When KAuTe (P63/mmc) is measured, the volume is 30.36 Å³/atom (diffraction). With GGA-PBE, we obtain for orthorhombic KAuTe [Pmc2_1] a V/N of 34.9 Å³/atom.
With r2SCAN+rVV10, we obtain for Ni2TaTe2 [Pnma] a net magnetization of 0.00 μB/atom.
Calculations on orthorhombic FeSb2O6 [Immm] with r2SCAN+U (remark: the magnetic order is undecided) yield a net magnetization of 0.00 μB/atom.
With r²SCAN, we obtain for KNb3O4F2 [C2] (no spin) a calculated direct band gap of 1.39 eV.
With GGA-PBE, we obtain for tetragonal Ti3V2Ir2Si [P-4m2] a crystallographic density Dx of 9.41 g/cc, a formation energy with respect to competing phases of 144 meV atom⁻¹, a cohesive energy Ec of 6.30 eV atom⁻¹ and a DOS at the Fermi level of 0.63 per eV per atom.
With r²SCAN, we obtain for hexagonal Sc2Co3Si [P6_3/mmc] a shear modulus G of 65 GPa and a Young's modulus of 169 GPa.
Calculations on orthorhombic CaVSiO4 [Imma] with r2SCAN+U yield a largest site-resolved magnetic moment of 2.17 μ_B, a saturation magnetization of 0.00 T and an energy of the lowest non-ferromagnetic order relative to the ferromagnetic state of -159 meV per magnetic atom.
With GGA-PBEsol, we obtain for Cr2GaN [P63/mmc] a ΔHf of -0.43 eV atom⁻¹.
With r2SCAN+U+rVV10, we obtain for monoclinic KCrCl3 [P2_1/c] a V/N of 23.9 Å³/atom.
With HSEsol, we obtain for KCaAs [P-6m2] a V/N of 35.8 Å³/atom.
With GGA-PBE, we obtain for rhombohedral NdTa3S6 [R32] a V/N of 20.8 Å³/atom.
Calculations on tetragonal KCr2F6 [I-4m2] with r2SCAN+U yield a crystallographic density Dx of 3.36 g/cc.
Calculations on rhombohedral LaYN2 [R-3m] with HSE yield a calculated direct band gap of 1.12 eV.
Calculations on cubic KBH4 [Fm-3m] with r²SCAN yield a net magnetization of 0.00 μB/atom.
With HSE, we obtain for trigonal LiTlSe2 [P-3m1] a calculated direct band gap of 1.17 eV.
Calculations on orthorhombic Ce3Ni2Sn7 [Cmmm] with r²SCAN (remark: the magnetic order is undecided) yield a net magnetization of 0.07 μB/atom.
Calculations on orthorhombic LaRhGe [Pnma] with r²SCAN yield a crystallographic density Dx of 8.41 g/cc, a cohesive energy Ec of 5.36 eV atom⁻¹ and a DOS at the Fermi level of 0.518 per eV per atom.
Calculations on monoclinic MoSi2O5(AsO4) [Pc] with r2SCAN+U yield a crystallographic density Dx of 3.57 g/cc.
Calculations on rhombohedral AgAs4O6Br [R3m] with rev-vdW-DF2 yield a V/N of 17.6 Å³/atom.
With revPBE+D3, we obtain for orthorhombic (C2H8N)2(Br2)Br2 [Pbam] a crystallographic density Dx of 2.00 g/cc.
With evGW0 from r2SCAN, we obtain for ZnSO4 [Pnma] an evGW0 direct band gap of 8.06 eV.
Calculations on monoclinic SnGe2As3 [Cm] with optB86b-vdW yield a net magnetization of 0.00 μB/atom.
Calculations on tetragonal Cs2AgAuCl6 [I4/mcm] with HSE yield a calculated band gap of 1.96 eV.
Calculations on LiCoSe [Pmma] with r²SCAN yield a net magnetization of 0.00 μB/atom.
With r²SCAN, we obtain for Lu2YMg3 [P4/mmm] a net magnetization of 0.03 μB/atom.
Calculations on α-Rb2Te with r2SCAN+rVV10 yield a shear modulus G of 6 GPa and a Young's modulus of 15 GPa.
With r2SCAN+U, we obtain for trigonal NaBaVO4 [P3m1] a V/N of 15.3 Å³/atom.
With r²SCAN, we obtain for tetragonal BaMnAs [P4/nmm] a ΔHf of -0.87 eV atom⁻¹.
Calculations on hexagonal KTiS2 [P6_3/mmc] with r²SCAN yield a crystallographic density Dx of 2.99 g/cc, a cohesive energy Ec of 4.45 eV atom⁻¹ and a DOS at the Fermi level of 0.29 per eV per atom.
With r²SCAN, we obtain for tetragonal MoGaSb [P4/nmm] a calculated band gap of 0.00 eV.
Experiment gives KNiAsO4 (R-3) an ordered moment of 1.8 μB (for Ni, neutron powder diffraction). With r2SCAN+rVV10, we obtain for rhombohedral KNiAsO4 [R-3] a largest site-resolved magnetic moment of 1.66 μ_B, a saturation magnetization of 0.00 T and an energy of the lowest non-ferromagnetic order relative to the ferromagnetic state of -8 meV per magnetic atom.
Calculations on orthorhombic PrFe2SiC [Cmcm] with GGA-PBE (remark: 4f moments left out) yield a net magnetization of 0.00 μB/atom.